With PBEsol, we obtain for HgAl3GaSb4Te (space group Pm) an atomic volume of 30.1 A^3/atom.
Calculations on intermetallic Ta2MoGa2 (space group P4/mbm, No. 127) with PET-OMAD-S (machine-learned potential) yield an atomic volume of 15.7 A^3/atom.
With BEEF-vdW, we obtain for Cs2ScAgF6 (cesium scandium silver fluoride) (space group Fm-3m, No. 225) an atomic volume of 20.0 A^3/atom.
With r2SCAN, we obtain for Mg1 Se2 Te1 Zn2 (space group Cm, No. 8) an atomic volume of 25.9 A^3/atom.
Calculations on intermetallic ZrVMoGa4 (space group I-4m2, No. 119) with r2SCAN yield an atomic volume of 15.7 A^3/atom.
With N12, we obtain for Ca1 Ge1 N2 Si1 Sr1 (space group Pm, No. 6) an atomic volume of 15.9 A^3/atom.
With PBEsol, we obtain for RbK2I3 (rubidium potassium iodide) (space group Immm, No. 71) an atomic volume of 44.9 A^3/atom.
With MACE-MPA-0+D3(BJ) (machine-learned potential), we obtain for Ca4Bi4O8IBr3 (space group Cm) an atomic volume of 20.4 A^3/atom.
With r2SCAN, we obtain for C4 Ge2 Pb3 Si3 (space group Cm, No. 8) an atomic volume of 17.7 A^3/atom.
With MACE-MPA-0 (machine-learned potential), we obtain for CaRuGa2 (space group Pnma) an atomic volume of 19.3 A^3/atom.
Calculations on intermetallic Ba2PtAl (space group R3m, No. 160) with PET-MAD-S 1.6 (machine-learned potential) yield an atomic volume of 38.2 A^3/atom.
With PBEsol, we obtain for intermetallic Ag6Cu (space group R-3, No. 148) an atomic volume of 16.0 A^3/atom.
Calculations on Ca1 Rb2 S3 Se1 Zn2 (space group Cm, No. 8) with r2SCAN yield an atomic volume of 25.9 A^3/atom.
With SevenNet-0 (machine-learned potential), we obtain for intermetallic Hf3Ru2Ni (space group P4/mmm, No. 123) an atomic volume of 16.8 A^3/atom.
With r2SCAN, we obtain for Mg2Cd3S5 (space group R-3m) an atomic volume of 19.3 A^3/atom.
Calculations on BaBePH (space group P3m1) with HSE06 yield an atomic volume of 17.2 A^3/atom.
With PBEsol, we obtain for Cu2 Mn2 Rb2 S3 Te1 (space group C2, No. 5) (remark: not the ground state) an atomic volume of 22.6 A^3/atom.
Calculations on CaV2O6 (calcium metavanadate) (space group C2/m, No. 12) with PET-MAD-S 1.6+D3(BJ) (machine-learned potential) yield an atomic volume of 13.7 A^3/atom.
With PET-MAD-S 1.6 (machine-learned potential), we obtain for Rh5Zn4Si (space group P4/mmm) an atomic volume of 13.2 A^3/atom.
With PBEsol+D3(BJ), we obtain for InGaO3 (indium gallium oxide) (space group Cmc2_1, No. 36) (remark: doubtful: it relaxed to a cell whose proportions differ from the given one's by over 8%) an atomic volume of 11.9 A^3/atom. In experiments on InGaO3 (P63/mmc), the volume is 11.42 Å³/atom (diffraction).
Calculations on intermetallic Pt5In2 (space group Cccm, No. 66) with PBEsol yield an atomic volume of 16.8 A^3/atom.
With r2SCAN, we obtain for layered perovskite Sr2RuO4 (space group I4/mmm) an atomic volume of 13.6 A^3/atom. When it is measured, the volume is 13.55 Å³/atom (100 K, diffraction).
Calculations on intermetallic Mn3Pt2Ni5 (space group Pmmm, No. 47) with r2SCAN yield an atomic volume of 12.6 A^3/atom.
Calculations on Bi4 Cl3 I1 Se4 (space group Pm, No. 6) with r2SCAN yield an atomic volume of 31.7 A^3/atom.